Calculated properties

compound; space group; system; method; remark; result; measured
MgPbO2; -; two-dimensional structure, -1.5% equibiaxial in-plane strain; PBE+D3; doubtful; electron affinity (EA) 1.1 eV; -
AlGa3B4N4P4; P-6m2; -; PBE+D3(BJ); -; calculated Eg^dir 0.467 eV; -
HfNb4C5; #166; +2.4% (0001) biaxial strain; GGA-PBE; -; strain perpendicular to the (0001) plane -1.479 %; -
K3Sr; #221; -; SCAN; -; formation energy from the elements 0.1 eV atom⁻¹; -
YLuCl6; C2; +1% uniaxial strain along [100], other dimensions held; PBE+D3(BJ); -; calculated energy band gap 4.7 eV; -
BaSrW2O8; I-4; -; GGA-PBE; doubtful: it includes the strain energy of another functional's geometry; formation energy from the elements -2.7 eV atom⁻¹; -
V4P; #221; -; GGA-PBEsol; doubtful; atomic volume 15 Å3/atom; -
ordered Al0.25Ga0.75Sb0.25P0.75; #160; -; GFN1-xTB (tight binding); -; "elastic tensor component C44 28.53 GPa; Hill-averaged Poisson ratio 0.300; estimated Vickers hardness (empirical correlation) 4.730 GPa; speed of sound (longitudinal, polycrystalline) 5.235 km/s; transverse elastic wave velocity in the polycrystal 2.798 km/s; elastic Debye temperature θD 325.4 K"; -
TiPt2S2Se4; -; two-dimensional structure, +2% uniaxial strain along the shortest lattice vector; r²SCAN; doubtful; electron affinity (EA) 5.0 eV; -
γ-Si3N4; #227; -; AM05; -; calculated Eg^dir 3.330 eV; band gap 4.8 eV (cubic spinel, powder, soft X-ray absorption and emission spectroscopy)
matlockite-type BaFBr; -; -; GLLB-SC; -; calculated energy band gap 8.3 eV; band gap 8.3 eV (excitation spectrum threshold)
Co9Zn2In; I4mm; -; GGA-PBE; -; total magnetic moment per atom 1.1 μ_B/atom; -
TiSiO4; #5; +1% (001) biaxial strain; GGA-PBEsol; -; "longest O–neighbour distance in the first coordination sphere 1.805 Å; strain perpendicular to the (001) plane -1.095 %"; -
Mg2HgSeTe2; #119; -; MACE-MPA-0 (machine-learned potential); without LO-TO splitting; top zone-centre optical mode 253 cm-1; -
cubic SrTiO3; #221; +2% (001) biaxial strain; GW (G0W0 from PBE); -; calculated Eg^dir 3.457 eV; unstrained SrTiO3 (cubic perovskite, Pm-3m): smallest direct gap 3.75 eV
PbZn3S4; P3m1; -; LDA; without LO-TO splitting; top zone-centre optical mode 345 cm-1; -
CrNbN2; #123; -; MACE-MPA-0 (machine-learned potential); without LO-TO splitting; top zone-centre optical mode 445 cm-1; -
ordered Si0.5Ge0.5; #160; -; SCAN; doubtful: it includes the strain energy of another functional's geometry; formation energy from the elements 0.0 eV atom⁻¹; -
TiPt2IrSi4; Pm; -; GGA-PBE; -; average of the 10 shortest interatomic distances from the Ir site 2.659 Å; -
ordered Sn0.5Ge0.5S0.5Se1.5; #156; +1% strain applied along the [1-100] axis; PET-MAD-S 1.6+D3(BJ) (machine-learned potential); -; atomic volume 24 Å3/atom; -
HgZn3S2Se2; P3m1; -; PBE+D4; -; conduction-band effective mass 0.09 m0; -
15R-SiC; R3m; -0.5% biaxial strain in the (0001) plane; r²SCAN; -; atomic volume 10 Å3/atom; unstrained SiC (P3m1): volume 10.35 Å³/atom (diffraction)
BiSbTe3; -; two-dimensional structure; PBE+D3(BJ); doubtful; directionally averaged hole effective mass (harmonic mean) 0.254 m0; -
Mn5Ge3; #193; -; GGA-PBE; -; formation energy from the elements -0.1 eV atom⁻¹; -